PBEsol predicts that LaAlP2O6 (R-3m) (remark: doubtful) has a directional harmonic mean hole mass ⟨1/mh*⟩⁻¹ of 1.825 m_e.
PET-MAD-S 1.6 (machine-learned potential) predicts that Cs2Rb2HgSb2 (R-3m, #166) has an E_form of -0.58 eV per atom.
r2SCAN gives Sc2Hf2Pd9Pt3 (Fmm2, #42) a density of 13.08 g/cm3, a mean nearest-neighbour distance of 2.795 angstrom, a lattice parameter a of 7.951 angstrom, a b-axis lattice constant of 7.973 angstrom and a length of lattice vector c of 15.94 angstrom.
SCAN gives Ti2Ni3Si4 (P-3m1, #164) a density of states within about 0.2 eV of the Fermi energy of 0.397 states/eV per atom.
In the lab, Sc2O3 (Ia-3) at ambient pressure shows a volume of 11.80 Å³/atom (diffraction). r2SCAN gives B-type scandium(III) oxide (1.5 GPa) an average volume per atom of 11.0 Å3/atom.
r2SCAN predicts that RbNa2Au3BiAs (R3m, #160) has a directional harmonic mean hole mass ⟨1/mh*⟩⁻¹ of 0.146 m_e.
r2SCAN predicts that LiFe3C (Pm-3m) (remark: doubtful) has an average volume per atom of 11.5 Å3/atom.
r2SCAN+D3(BJ) gives AsSe2 (C2/m, #12) (8 GPa) a lattice parameter a of 13.82 angstrom, a b-axis lattice constant of 3.583 angstrom, a length of lattice vector c of 5.475 angstrom, a density of 6.484 g/cm3, a mean nearest-neighbour distance of 2.450 angstrom and a shortest Se nearest-neighbour distance of 2.387 angstrom.